Simulation summary

When In3O6Sc (R3) is calculated with LAK (remark: doubtful), the orientationally averaged effective hole mass (harmonic average) is 2.048 m_0. When Co7Rh (C2/m) (uniaxial strain ε = -2% along [001]) is calculated with DFT (PBEsol), the cell volume per atom is 10.8 Å^3/atom. When In2GaAlS6 (P-6m2) is calculated with DFT (PBEsol), the computed minimum direct energy gap is 0.381 eV. When RhGe (Pm-3m) is calculated with SCAN, the electronic density of states near the Fermi level (within about 0.2 eV) is 1.055 states/eV per atom and the mean Fermi speed is 3.790 10⁵ m/s. We ran DFT (PBEsol) on Ti2VPtSi4 (Pm) (at 4 GPa) and found that its cell volume per atom is 13.9 Å^3/atom. We ran DFT (PBE) on Mn3Ni3P2Sb (P-6) and found that its length of lattice vector a is 6.124 angstrom, its unit-cell parameter c is 3.530 angstrom, its ρ_calc is 7.598 g cm⁻³ and its average nearest-neighbor distance is 2.352 angstrom. When Pd4PtRuSi3 (Pm) is calculated with RPBE, the cell volume per atom is 14.9 Å^3/atom. When B2 AlIr is calculated with revTPSS, the cell volume per atom is 13.4 Å^3/atom. When Cd2Hg3Te6Zn (P3m1) (P3m1 ordering, 40% unlike pairs) is calculated with DFT-LDA (remark: doubtful: it includes the strain energy of another functional's geometry), the configurational energy relative to the ordered P3m1 structure containing 20% unlike pairs is 1.093 meV per atom. We ran PET-OMAD-S (machine-learned potential) on antifluorite GeMg2 (Fm-3m) and found that its longitudinal wave velocity of the polycrystalline aggregate is 5.526 km s⁻¹, its aggregate shear-wave velocity VS is 3.357 km s⁻¹ and its θD^el is 397.6 K. In the lab, it shows a Debye temperature of 492 K (from elastic constants measured by sound velocities at 80-300 K). When CdMgSSe (P3m1) (under biaxial strain of +1.5% in the (11-20) plane, other dimensions fixed) is calculated with DFT (PBE), the orientationally averaged effective hole mass (harmonic average) is 0.426 m_0, the strain energy is 3.548 meV per atom and the average in-plane normal stress (+ tensile, − compressive) is 1.568 GPa. When Br6K2Se (Fm-3m) (uniaxial strain ε = +0.5% along [110]) is calculated with DFT (PBE), the strain energy is 0.024 meV per atom and the σ_uniaxial (tensile > 0) is 0.069 GPa. We ran HSEsol on an atomically thin sheet of BiIn2SbTe6 (uniaxial ε = -1% along the shortest lattice translation) (remark: doubtful: the step to a band edge, which was taken from another method's bands, may not hold here) and found that its IP is 5.54 eV. When AlAs2In (P-3m1) is calculated with DFT-LDA, the cell volume per atom is 23.7 Å^3/atom. When HfNbO4 (P-4m2) (+2% biaxial strain in the (001) plane) is calculated with rev-vdW-DF2, the computed band gap is 0.00 eV. When MgIn3 (I4/mmm) is calculated with SevenNet-l3i5 (machine-learned potential), the cell volume per atom is 25.8 Å^3/atom. We ran DFT (PBE) on Bi4BrO4P (C2/m) and found that its computed band gap is 0.42 eV. When GeSi5N8 (I-4) (+1.5% biaxial strain in the (100) plane) is calculated with DFT (PBEsol), the lowest zone-centre optic mode frequency (negative when imaginary) is 219.7 cm-1, the mean clamped-ion dielectric constant is 4.948 and the zero-frequency electronic refractive index (directional average) is 2.224. When Mg6SSe5 (Cm) is calculated with DFT (PBE), the E_form is -1.29 eV atom⁻¹. We ran PBE0+D3(BJ)-ATM on Mg2CdZn2Te5 (Imm2) (+1.5% biaxial strain in the (010) plane, other dimensions held) and found that its computed minimum direct energy gap is 2.770 eV. We ran DFT (PBEsol) on Al2AsP (R3m) (+3% isotropic strain within the (0001) plane) and found that its length of lattice vector a is 4.060 angstrom, its unit-cell parameter c is 19.02 angstrom, its ρ_calc is 2.934 g cm⁻³, its average nearest-neighbor distance is 2.414 angstrom, its shortest bond length from P to its first coordination sphere is 2.374 angstrom and its maximum first-shell bond length around phosphorus is 2.446 angstrom. We ran DFT (PBEsol) on GaAlAs2 (P-4m2) (remark: without LO-TO splitting) and found that its highest Γ-point phonon frequency is 383 cm-1. We ran WC on NiZr2 (I4/mcm) and found that its electronic density of states near the Fermi level (within about 0.2 eV) is 1.013 states/eV per atom. We ran DFT (PBE) on zincblende CHf (uniaxial strain ε = +1.5% along [001]) (remark: doubtful: the gap is so narrow that the bands may be inverted) and found that its orientationally averaged effective hole mass (harmonic average) is 0.693 m_0.